Calculated properties

Within DFT-PBEsol, body-centered cubic rubidium (+1.6% biaxial strain in (001), no Poisson relaxation) is found to have a bulk resistivity at room temperature of 16.2 μΩ·cm. As measured, unstrained Rb (Im-3m) has a resistivity of 11.54 μΩ cm (273.15 K).

Within MACE-MPA-0 (machine-learned potential), body-centered tetragonal indium (-1.2% strain applied along the [100] axis) (remark: doubtful) is found to have an energy difference ΔE with respect to the unstrained lattice of 0.103 meV atom⁻¹ and a tension-positive uniaxial stress of -0.104 GPa.

tetragonal TiMoSi [I41md] was studied in DFT-PBEsol, where its average volume per atom equals 15.8 Å^3/atom.

rock-salt SrS [Fm-3m] (+4.5% biaxial strain in the (111) plane, other dimensions held) was studied in DFT-r2SCAN, where its calculated smallest valence-to-conduction band gap at the same k-point equals 3.436 eV. Experimentally, unstrained SrS (NaCl structure, Fm-3m) has a smallest direct gap of 4.83 eV (2 K, at X).

Within DFT-PBEsol, cubic magnesium silicide [Fm-3m] is found to have a lattice parameter a of 6.321 Å, a density ρ of 2.017 g cm⁻³, a mean nearest-neighbour (NN) spacing of 2.737 Å, a smallest first-neighbour distance of magnesium of 2.737 Å and a longest Mg–neighbour distance in the first coordination sphere of 2.737 Å. When it is measured, a = 6.39 Å (fluorite, X-ray powder diffraction) and the density is 1.94 g/cm³ (fluorite, 293 K).

trigonal BaGa2H2 [P-3m1] was studied in DFT-PBEsol, where its average volume per atom equals 16.6 Å^3/atom. Measurements on BaGa2H2 (P-3m1) find a volume of 17.40 Å³/atom (diffraction).

cubic HfTi3Ni4Sn4 [P-43m] was studied in PET-OMAD-S (machine-learned potential), where its bulk modulus B0 equals 130 GPa.

Within DFT-PBEsol, ScCo2Si2 [I4/mmm] is found to have a single-crystal elastic constant C33 of 300.0 GPa, a single-crystal elastic constant C44 of 101.0 GPa, an isotropic Poisson ratio (VRH) of 0.263, a speed of sound (longitudinal, polycrystalline) of 7.394 km/s, a transverse sound velocity vt of the polycrystalline aggregate of 4.195 km/s and a Debye temperature from elastic constants of 586.6 K.